Calculated properties

crystal  symmetry  case  observed  theory  remark  result
ordered SnS1.25Se0.75  #156  -  -  PET-OMat-S+D3(BJ) (machine-learned potential)  without LO-TO splitting  top optical phonon 341 cm⁻¹
β-BaV2P4O14  -  -  BaV2P4O14 (C2/c): volume = 12.52 Å³/atom (diffraction)  PBE+U  -  volume 14.2 Å³ per atom
Au1 Cr1 Te2  #164  -  -  r2SCAN+rVV10  -  net moment 0.81 μB per atom
Bi2 Ca1 Mg2  #164  uniaxial [1-100] strain of +1%  -  r2SCAN0  -  computed smallest direct gap 2.026 eV
C1 Ge1 Si2  #160  uniaxial [0001] strain of -0.5%  -  GFN1-xTB (tight binding)  -  volume 16.6 Å³ per atom
Co1 Si8 Ti3  #221  -  -  LDA  -  density of states within about 0.4 eV of the Fermi level 0.650 states/eV per atom
Hf1 O4 Si1  #216  (111)-plane biaxial strain: -1%  -  GGA-PBE  -  energy relative to the unstrained cell 1.946 meV/atom; mean in-plane stress, positive in tension -1.266 GPa
Li5 O5 Ta1  #12  -  -  GGA-PBE  doubtful  hole mass (harmonic mean over directions) 1.796 m_e
Pb1 S5 Sn4  #139  -  -  PET-OMAD-S (machine-learned potential)  without LO-TO splitting  top optical phonon 206 cm⁻¹
Au1 Li1 Sn2  #164  uniaxial [0001] strain of -1.5%  -  CHGNet 0.3.0 (machine-learned potential)  -  volume 23.6 Å³ per atom
Hf1 N8 Si5  #82  -  -  PET-OMat-S+D3(BJ) (machine-learned potential)  -  volume 10.5 Å³ per atom
C1 Si1  #51  2 GPa  -  r²SCAN  -  density of states within about 0.2 eV of the Fermi level 0.187 states/eV per atom; mean Fermi velocity 8.564 10⁵ m/s
Li2 Ni2 O6 Te1  #12  -  -  PBE+U  -  largest spin moment on one atom 1.770 μB
Co6 Pb3 Si3 Ti1  #156  -  -  AM05  doubtful: it includes the strain energy of another functional's geometry  energy of formation -0.02 eV per atom
Al2 Co3 Pt3  #69  ↑↓↑↓ spin stacking of (001) planes  -  LDA  doubtful: it includes the strain energy of another functional's geometry  energy relative to the ferromagnetic start 13.38 meV per Co atom
Pd1 S2  #194  -  Pd1 S2 (Pbca): volume = 18.99 Å³/atom (diffraction)  PBE+D3(BJ)  -  volume 20.1 Å³ per atom
Bi1 Sb1 Te3  -  two-dimensional crystal  -  WC  -  computed band gap 0.85 eV
Hf1 In2 Mg1 O6  #164  uniaxial [11-20] strain of +2.25%  -  LDA  -  computed band gap 1.41 eV
Co4 Ir1 Pd1 Pt2  #10  -  -  GGA-PBEsol  -  volume 12.9 Å³ per atom
CrCl2  Pnn2  -  CrCl2 (Pnnm): density = 2.88 g/cm³ (298 K)  GGA-PBEsol  -  lattice constant a 5.943 Å; lattice constant b 6.452 Å; lattice constant c 3.365 Å; density 3.164 g/cm³; mean distance to the nearest neighbour 2.337 Å; shortest distance from Cl to its first shell of neighbours 2.337 Å
ordered In0.5Al0.5SnO3  #146  -  -  GGA-PBEsol  -  mean electron mass 1.30 electron masses
BaCuF4  Cmc21  +1.5% biaxial strain in the (001) plane  unstrained BaCuF4 (Cmc21): volume = 14.46 Å³/atom (diffraction)  MACE-MPA-0+D3(BJ) (machine-learned potential)  -  volume 15.2 Å³ per atom
Ge1 O4 Ti1  #164  -  -  GGA-PBE  -  volume 23.2 Å³ per atom
La1 O7 Sc1 Si2  #5  (010)-plane biaxial strain: +0.8%  -  PET-MAD-S 1.6+D3(BJ) (machine-learned potential)  -  energy relative to the unstrained cell 1.183 meV/atom; mean in-plane stress, positive in tension 1.908 GPa